Simulation summary

[DFT (PBEsol)] Pd9AlIn2 (space group Immm) (remark: without LO-TO splitting): top zone-centre optical mode = 252 cm^-1
[PET-OMat-S+D3(BJ) (machine-learned potential)] sulfur (S) (space group P3221), +1.5% uniaxial strain along [0001]: volume per atom = 23.7 Å³/atom; vs measured: unstrained S (Fddd): volume = 25.76 Å³/atom (298 K, diffraction)